DFT results

formula; space group; system; expt.; functional; result
GeS3Si; P21/c, monoclinic; -; -; DD-r2SCANH with spin-orbit coupling; excess of the smallest direct bandgap over the fundamental bandgap at the DD-r2SCANH level 0.15 eV
AlGa2Hf; P-3m1, trigonal; (0001)-oriented surface, slab: large; -; RPBE; "H adsorption energy (RPBE) 0.22 eV; E_ads of CO (RPBE) -1.09 eV; energy of adsorption of H minus that of CO using the Hammer–Hansen–Nørskov revised PBE (RPBE) functional 1.30 eV"
Ga8Mg7S8Se12Si; P3m1, trigonal; -; -; HSE06+D3; "theoretical band gap including spin-orbit coupling 0.41 eV; calculated density 4.27 g/cm3; energy relative to competing phases 54 meV per atom"
NNi2; P4/mmm, tetragonal; -; -; r2SCAN; magnetic moment per atom 0.00 μ_B/atom
Cs2Ge2Se5; I-42m, tetragonal; -; -; r2SCAN+rVV10; "hole effective mass in the lightest direction 0.91 mₑ; largest principal effective mass of holes 1.31 mₑ; energy separation between the VBM and the opposite-spin valence band edge 0.00 eV; splitting between the top two valence bands at the VBM 0.33 eV"
BCo2O5Sc; Pbam, orthorhombic; (201)-oriented surface; -; r2SCAN; surface energy per unit area 0.98 J m⁻²
Ti3OsSi3; Cmcm; -; -; r2SCAN; ΔE_f -0.72 eV atom⁻¹
TlCuF3; I4/mcm; -; -; r2SCAN; mean atomic volume 14.4 A^3/atom
As2SSe2; C2/m, monoclinic; -; As2SSe2 (amorphous): optical gap = 1.94 eV; G0W0 with spin-orbit coupling; theoretical band gap E_g 1.11 eV
W3B2C2; P-6m2; -; -; r2SCAN; "calculated density 14.60 g/cm3; energy relative to competing phases 158 meV per atom; energy of cohesion 7.47 eV atom⁻¹; Fermi-level density of states 0.28 per eV per atom"
MgTh2N3; Immm; -; -; r2SCAN; "calculated density 9.68 g/cm3; energy relative to competing phases 41 meV per atom; energy of cohesion 6.18 eV atom⁻¹; Fermi-level density of states 0.22 per eV per atom"
BaCa4Ru8Si8Sr; Amm2, orthorhombic; -; -; r2SCAN; bulk modulus K 45 GPa
AsGaRh2; P21, monoclinic; -; -; HSE06; theoretical band gap E_g 0.00 eV
OTe2Ti2Tl; P4/mmm, tetragonal; -; -; r2SCAN; magnetic moment per atom 0.00 μ_B/atom
HfO4Si; P21/c, monoclinic; -; HfO4Si (hafnon (zircon structure), I41/amd): formation enthalpy = -2050.6 kJ/mol (298 K, drop solution calorimetry); r2SCAN; ΔE_f -3.26 eV atom⁻¹
ScPt5Si; P4/mmm; -; -; r2SCAN; "calculated density 15.90 g/cm3; energy relative to competing phases -26 meV per atom; energy of cohesion 6.32 eV atom⁻¹; Fermi-level density of states 0.31 per eV per atom"
Be2GeO18Si7; P1, triclinic; carriers: electrons; -; HSE06 with spin-orbit coupling where it matters, over all directions; CBM effective mass 0.70 mₑ
CV2; P-3m1, trigonal; (0001)-oriented surface; -; r2SCAN; work function 4.77 eV
BiNb2O6; R3, rhombohedral; -; -; r2SCAN; magnetic moment per atom 0.00 μ_B/atom
Al12As23Ga11Ge2; P3m1, trigonal; -; -; r2SCANh; ΔE_f -0.51 eV atom⁻¹
Ga3Lu; P63/mmc, hexagonal; H(i); -; r2SCAN; "E_b of one added H atom -0.68 eV; V(host + one H atom) − V(host) 2.7 Å3; change in total magnetic moment of the cell on adding one H atom 0.00 μ_B"
Bi11CoEr10Ni7Zr; P1, triclinic; (001)-oriented surface; -; r2SCAN; adsorption energy of the undissociated CH4 molecule with the r²SCAN meta-GGA -0.21 eV
Cs2AgTaTe4; Fddd; -; -; r2SCAN+rVV10; bulk modulus K 16 GPa
MoPt2-type Pt2W; -; (051)-oriented surface; -; PBEsol; work function 5.41 eV
BiIn2Te4; I4/m, tetragonal; -; -; r2SCAN+rVV10; "calculated density 6.30 g/cm3; energy relative to competing phases 78 meV per atom; energy of cohesion 2.85 eV atom⁻¹"
BaSe3; P-421m, tetragonal; -; band gap = 1.6 eV (powder, optical absorption edge); HSE06; theoretical band gap E_g 1.91 eV
Li29MgZnO(CN2)15(NH2); P1; -; -; r2SCAN+rVV10; theoretical band gap E_g 3.96 eV
Au2InY2; P4/mbm, tetragonal; -; -; r2SCAN; theoretical band gap E_g 0.00 eV
SSeZn2; Pna21, orthorhombic; -; -; HSE06; "theoretical direct gap E_g^dir 2.92 eV; theoretical band gap including spin-orbit coupling 2.83 eV"
Gd4Hf2NiO12; P-1, triclinic; (02-1)-oriented surface, on: anion; -; r2SCAN; energy of adsorption E_ad of H bound to an anion -2.46 eV
AsSe2Te; P1, triclinic; -; -; r2SCAN+rVV10; mean atomic volume 32.7 A^3/atom
H2O4SiSr; Fdd2, orthorhombic; -; -; r2SCAN; "calculated density 3.48 g/cm3; energy relative to competing phases 1 meV per atom; energy of cohesion 5.23 eV atom⁻¹"